First-principles data

Calculations on NbPt$_{3}$ intermetallic (Pm-3m) with DFT (LDA) yield an average DOS within approximately ±0.2 eV of the Fermi level of 1.369 states/eV per atom and an average v$_{F}$ of 2.503 10⁵ m/s. With DFT-PBEsol, we obtain for ScPdGa (P63/mmc) an enthalpy of formation of -0.87 eV per atom. Calculations on Li$_{2}$CaGeSe$_{4}$ (I-42m) with mBEEF (remark: doubtful: it relaxed to a cell whose proportions differ from the given one's by over 8%) yield a cell volume per atom of 23.3 Å3/atom. Calculations on Zr4P3O (Cmmm) with SOGGA yield an enthalpy of formation of -1.58 eV per atom. Calculations on La2RuFeSi4 (Amm2) with PET-OMat-S (machine-learned potential) yield a cell volume per atom of 18.7 Å3/atom. Calculations on CsRbPtC$_{2}$ (cesium rubidium platinum carbide) (P3m1) with MACE-MPA-0 (machine-learned potential) yield a lowest optical-branch frequency at the BZ center (negative for an imaginary mode) of 31.06 cm^-1. With DFT (r2SCAN), we obtain for VIrCoGe (vanadium iridium cobalt germanide) (P4mm) an average DOS within approximately ±0.2 eV of the Fermi level of 1.126 states/eV per atom and an average v$_{F}$ of 2.221 10⁵ m/s. Calculations on LaRuVSi$_{2}$ (lanthanum ruthenium vanadium silicide) (I-4m2) with TPSS yield a net magnetic moment μ of 0.13 μ_B/atom. Calculations on MgIr2CoC (P4/mmm) with rev-vdW-DF2 yield an average DOS within approximately ±0.2 eV of the Fermi level of 0.630 states/eV per atom, a spin polarization around the Fermi energy of 1.60 % and a maximum local spin moment of 0.385 μB. Calculations on Al2W5 (R-3m) with EAM (force field) (remark: without LO-TO splitting) yield a highest phonon wavenumber at q = 0 (without LO–TO splitting) of 297 cm^-1. With DFT-PBEsol, we obtain for Ti$_{6}$Co$_{5}$Ir intermetallic (Immm) (uniaxial strain ε = -2% along [010]) a maximum first-shell Ir–neighbour separation r$_{max}$ of 2.971 Å and a mean strain normal to the load axis of 0.710 %. Calculations on CaK$_{2}$Se$_{2}$ (calcium potassium selenide) (P-3m1) with DFT (r2SCAN) yield a conduction-band effective mass of 0.28 m_0. With DFT-PBEsol, we obtain for chalcopyrite zinc silicon diarsenide (uniaxial strain ε = +3.6% along [001]) a conduction-band effective mass of 0.07 m_0. Calculations on RhLiZnGa intermetallic (Pm) (uniaxial strain ε = +0.75% along [001]) with DFT-PBEsol yield a cell volume per atom of 13.7 Å3/atom. With mBEEF, we obtain for Fe$_{2}$BiSbO$_{8}$ (Immm) a maximum local spin moment of 1.592 μB. With rVV10, we obtain for C$_{7}$H$_{5}$F$_{2}$NO (P2$_{1}$) (under 4 GPa pressure) a cell volume per atom of 8.4 Å3/atom. In the lab, C7H5F2NO (P21) at ambient pressure shows a volume of 10.34 Å³/atom (123 K, diffraction). Calculations on C$_{10}$H$_{2}$F$_{4}$O$_{2}$Te (P-1) with GAM yield a calculated VBM–CBM gap of 2.45 eV. Calculations on Pt$_{5}$Al$_{6}$ intermetallic (Immm) with DFT (LDA) yield an average DOS within approximately ±0.4 eV of the Fermi level of 0.310 states/eV per atom. Calculations on Mn5Ga2C3 (R-3m) with DFT (r2SCAN) yield a net magnetic moment μ of 1.14 μ_B/atom. With hybrid DFT (HSE06), we obtain for Sn$_{2}$TiGe$_{3}$Se$_{12}$ (P1) a calculated VBM–CBM gap of 1.78 eV. With MACE-MPA-0 (machine-learned potential), we obtain for HfGa2-type TiAl$_{2}$ ((100) plane strained biaxially by -0.8%) a strain-induced change in total energy of 1.244 meV per atom and a mean biaxial stress (tension positive) of -1.595 GPa. With DFT-PBEsol, we obtain for KVSe$_{2}$O$_{8}$ (C2/m) a cell volume per atom of 15.0 Å3/atom. Calculations on ordered CuGa$_{0.5}$Al$_{0.5}$TeSe (C2) with mBEEF (remark: doubtful: it includes the strain energy of another functional's geometry) yield an enthalpy of formation of -0.48 eV per atom. Calculations on Sr$_{2}$AuP (strontium gold phosphide) (R3m) (lattice fixed to that of Ba$_{2}$AuP) with hybrid DFT (HSE06) yield an incompressibility of 14 GPa. With hybrid DFT (HSE06), we obtain for Mo$_{2}$PtS$_{6}$ (molybdenum platinum sulfide) (P-3m1) (remark: doubtful: it includes the strain energy of another functional's geometry) an enthalpy of formation of -0.46 eV per atom. With r2SCAN+rVV10, we obtain for VMnFeMg (F-43m) (remark: doubtful) a cell volume per atom of 14.7 Å3/atom. With DFT-PBEsol, we obtain for MnNi$_{4}$Ge$_{6}$ (manganese nickel germanide) (I-42m) a cell volume per atom of 14.7 Å3/atom. Calculations on Pt7In3 (C2/m) (+0.8% uniaxial strain along [010]) with DFT (r2SCAN) yield a calculated VBM–CBM gap of 0.00 eV. Calculations on Y$_{3}$Ni$_{4}$Ge$_{4}$ (yttrium nickel germanide) (Immm) with OFR2 (remark: doubtful: it includes the strain energy of another functional's geometry) yield an enthalpy of formation of -0.76 eV per atom. With DFT (r2SCAN), we obtain for CoCu$_{6}$ intermetallic (R-3m) an average DOS within approximately ±0.2 eV of the Fermi level of 0.382 states/eV per atom, a spin polarization around the Fermi energy of -26.83 % and a maximum local spin moment of 1.874 μB. With DFT-PBEsol, we obtain for Na$_{2}$NiCuAs$_{2}$ (sodium nickel copper arsenide) (P-6m2) a cell volume per atom of 19.5 Å3/atom. Calculations on AgSeO3 (P21/m) with DFT-PBEsol yield a cell volume per atom of 12.1 Å3/atom.